Computed values

r²SCAN predicts that WMo₂ (P3̄m1, No. 164) (+3.6% equibiaxial strain in (0001)) has an a-axis length of 4.632 angstrom, a lattice parameter c of 2.659 angstrom, a ρ of 12.63 g/cm^3, a mean nearest-neighbour distance of 2.659 angstrom, a d_min(Mo–first shell) of 2.659 angstrom and a longest Mo–X distance (X = first-shell neighbor) of 2.820 angstrom.
GGA-PBE gives MoGeSi (Cmcm) (+2% biaxial strain in the (010) plane) an a-axis length of 4.733 angstrom, a b of 8.012 angstrom, a lattice parameter c of 4.728 angstrom, a ρ of 7.287 g/cm^3, a mean nearest-neighbour distance of 2.634 angstrom and a d_min(Mo–first shell) of 2.665 angstrom.
PBE+D3(BJ) gives SnSSe (P63mc) (+0.8% biaxial strain in the (0001) plane) an a-axis length of 3.784 angstrom, a lattice parameter c of 11.69 angstrom, a ρ of 5.263 g/cm^3, a mean nearest-neighbour distance of 2.652 angstrom, a d_min(Sn–first shell) of 2.623 angstrom and a longest Sn–X distance (X = first-shell neighbor) of 2.710 angstrom.
r2SCAN+D3(BJ) gives SiS2-type BeCl₂ an a-axis length of 5.143 angstrom, a b of 9.683 angstrom, a lattice parameter c of 5.201 angstrom, a ρ of 2.049 g/cm^3, a mean nearest-neighbour distance of 2.026 angstrom and a d_min(Be–first shell) of 2.026 angstrom. Measurements on it find a = 5.285, b = 9.807, c = 5.227 Å (diffraction, on the paper's own axes) and a density of 1.899 g/cm³ (orthorhombic, 298 K).
GGA-PBE predicts that Pt₃Pd₅Ge₈ (Pm, No. 6) (-0.5% equibiaxial strain in (100)) has an a-axis length of 5.846 angstrom, a b of 3.660 angstrom, a lattice parameter c of 12.45 angstrom, a ρ of 10.58 g/cm^3, a mean nearest-neighbour distance of 2.517 angstrom and a d_min(Pd–first shell) of 2.512 angstrom.
r²SCAN predicts that TaVN₂ (P6̄m2, No. 187) (under an applied pressure of 12 GPa) has an a-axis length of 2.824 angstrom, a lattice parameter c of 5.475 angstrom, a ρ of 11.41 g/cm^3, a mean nearest-neighbour distance of 2.104 angstrom, a d_min(N–first shell) of 2.077 angstrom and a longest N–X distance (X = first-shell neighbor) of 2.182 angstrom.
GGA-PBEsol predicts that ordered In₀.₅Al₀.₅P₀.₅As₀.₅ (Pmm2, No. 25) has an a-axis length of 4.067 angstrom, a b of 4.094 angstrom, a lattice parameter c of 5.772 angstrom, a ρ of 4.280 g/cm^3, a mean nearest-neighbour distance of 2.451 angstrom and a d_min(As–first shell) of 2.460 angstrom.
r²SCAN gives TiNb3CN3 (P4/mmm) (-1% biaxial strain in the (001) plane) an a-axis length of 4.348 angstrom, a lattice parameter c of 4.419 angstrom, a ρ of 7.566 g/cm^3, a mean nearest-neighbour distance of 2.174 angstrom, a d_min(Nb–first shell) of 2.174 angstrom and a longest Nb–X distance (X = first-shell neighbor) of 2.209 angstrom.
GGA-PBEsol predicts that Pt₃Zn₃Sn₂ (Pm, No. 6) has an a-axis length of 5.543 angstrom, a b of 4.212 angstrom, a lattice parameter c of 5.788 angstrom, a ρ of 12.52 g/cm^3, a mean nearest-neighbour distance of 2.625 angstrom and a β (conventional cell) of 91.29 degrees.
PBE+D3(BJ) predicts that 1T-NbSe₂ (P3̄m1, No. 164) (-3% equibiaxial strain in (0001)) has an a-axis length of 3.324 angstrom, a lattice parameter c of 6.212 angstrom, a ρ of 7.008 g/cm^3, a mean nearest-neighbour distance of 2.580 angstrom, a d_min(Nb–first shell) of 2.580 angstrom and a longest Nb–X distance (X = first-shell neighbor) of 2.580 angstrom. Experimentally, unstrained NbSe2 (1T, P-3m1) has a = 3.53, c = 6.29 Å. Experimentally, unstrained NbSe2 (2H, P63/mmc) has a density of 6.3 g/cm³.
GGA-PBE gives BaTaO₃ (Pm3̄m, No. 221) (+1.5% equibiaxial strain in (111)) an a-axis length of 4.142 angstrom, a ρ of 8.563 g/cm^3, a mean nearest-neighbour distance of 2.237 angstrom, a d_min(Ba–first shell) of 2.901 angstrom, a longest Ba–X distance (X = first-shell neighbor) of 2.957 angstrom and a strain component in the direction normal to (111) of -1.415 %.
PBE+D3(BJ) gives ordered Hf₀.₅Zr₀.₅STe₀.₅Se₀.₅ (Pm, No. 6) (-1.2% equibiaxial strain in (001)) an a-axis length of 6.331 angstrom, a b of 3.669 angstrom, a lattice parameter c of 12.50 angstrom, a ρ of 6.184 g/cm^3, a mean nearest-neighbour distance of 2.606 angstrom and a d_min(S–first shell) of 2.503 angstrom.
LDA predicts that In6GaAlN8 (P3m1) (+1.5% biaxial strain in the (0001) plane) has an a-axis length of 6.911 angstrom, a lattice parameter c of 5.466 angstrom, a ρ of 6.592 g/cm^3, a mean nearest-neighbour distance of 2.001 angstrom, a d_min(Al–first shell) of 1.878 angstrom and a longest Al–X distance (X = first-shell neighbor) of 1.926 angstrom.
r²SCAN predicts that Ca₃H₂I₄ (I4/mmm, No. 139) (under an applied pressure of 3 GPa) has an a-axis length of 8.609 angstrom, a lattice parameter c of 8.191 angstrom, a ρ of 3.445 g/cm^3, a mean nearest-neighbour distance of 2.595 angstrom, a d_min(I–first shell) of 3.032 angstrom and a longest I–X distance (X = first-shell neighbor) of 3.044 angstrom.
PBE+D3(BJ) gives ordered AlTe₀.₂₅Se₀.₅S₀.₂₅ (P3m1, No. 156) an a-axis length of 3.771 angstrom, a lattice parameter c of 16.30 angstrom, a ρ of 3.519 g/cm^3, a mean nearest-neighbour distance of 2.472 angstrom, a d_min(Te–first shell) of 2.604 angstrom and a longest Te–X distance (X = first-shell neighbor) of 2.604 angstrom.
GGA-PBE gives PtNiGeSi (Pmn2₁, No. 31) (+2.4% equibiaxial strain in (100)) an a-axis length of 3.462 angstrom, a b of 5.643 angstrom, a lattice parameter c of 6.118 angstrom, a ρ of 9.851 g/cm^3, a mean nearest-neighbour distance of 2.408 angstrom and a d_min(Ni–first shell) of 2.449 angstrom.
GGA-PBE gives rutile (TiO₂) (-1.5% equibiaxial strain in (001)) an a-axis length of 4.577 angstrom, a lattice parameter c of 2.998 angstrom, a ρ of 4.224 g/cm^3, a mean nearest-neighbour distance of 1.962 angstrom, a d_min(O–first shell) of 1.962 angstrom and a longest O–X distance (X = first-shell neighbor) of 1.970 angstrom. Experimentally, unstrained TiO2 (rutile, P42/mnm) has a = 4.58 Å and a density of 4.25 g/cm³.
r²SCAN predicts that CaCo₂O₄ (Pmmn, No. 59) has an a-axis length of 5.651 angstrom, a b of 10.77 angstrom, a lattice parameter c of 4.901 angstrom, a ρ of 4.942 g/cm^3 and a mean nearest-neighbour distance of 1.951 angstrom.
GGA-PBEsol gives Nb3Al5 (Pmmm) (-0.75% biaxial strain in the (001) plane) an a-axis length of 3.807 angstrom, a b of 3.992 angstrom, a lattice parameter c of 8.368 angstrom, a ρ of 5.401 g/cm^3, a mean nearest-neighbour distance of 2.738 angstrom and a d_min(Al–first shell) of 2.696 angstrom.
LDA predicts that ordered Zr₀.₅Ti₀.₅Ge (Amm2, No. 38) (-1% equibiaxial strain in (001)) has an a-axis length of 7.359 angstrom, a b of 3.741 angstrom, a lattice parameter c of 4.793 angstrom, a ρ of 7.157 g/cm^3, a mean nearest-neighbour distance of 2.595 angstrom and a d_min(Zr–first shell) of 2.704 angstrom.
r²SCAN predicts that MoPtNiAl₃ (Amm2, No. 38) has an a-axis length of 3.480 angstrom, a b of 3.910 angstrom, a lattice parameter c of 12.18 angstrom, a ρ of 8.632 g/cm^3, a mean nearest-neighbour distance of 2.601 angstrom and a d_min(Mo–first shell) of 2.617 angstrom.
GGA-PBEsol predicts that beta-NaFeO2-type ZnGeN₂ has an a-axis length of 5.459 angstrom, a b of 6.420 angstrom, a lattice parameter c of 5.197 angstrom, a ρ of 6.054 g/cm^3, a mean nearest-neighbour distance of 1.906 angstrom and a d_min(Zn–first shell) of 2.015 angstrom. As measured, ZnGeN2 (Pna21) has a = 6.45, b = 5.462, c = 5.193 Å (ordered orthorhombic, wurtzite-derived, powder X-ray diffraction, on the paper's own axes).
GGA-PBEsol predicts that MnZnS₂ (Cm, No. 8) (-2% equibiaxial strain in (010)) has an a-axis length of 6.359 angstrom, a b of 3.887 angstrom, a lattice parameter c of 6.536 angstrom, a ρ of 4.005 g/cm^3, a mean nearest-neighbour distance of 2.287 angstrom and a d_min(Zn–first shell) of 2.297 angstrom.
GGA-PBEsol predicts that Sr₂SnZrO₆ (P4/mmm, No. 123) (under an applied pressure of 9 GPa) has an a-axis length of 5.675 angstrom, a lattice parameter c of 4.039 angstrom, a ρ of 6.143 g/cm^3, a mean nearest-neighbour distance of 2.170 angstrom, a d_min(O–first shell) of 1.994 angstrom and a longest O–X distance (X = first-shell neighbor) of 2.020 angstrom.